Simulation summary

compound & space group & functional & volume [A^3/atom] & lab value \\
\hline
La2CCl & R-3m & PBEsol & 23 & volume = 23.54 Å³/atom (diffraction) \\
AlLuGa2S6 & R3 & r2SCAN & 20 & - \\
Mo3V4 & R-3m & r2SCAN & 14 & - \\
ZnNi2Sc3 & P4/mmm & r2SCAN & 16 & - \\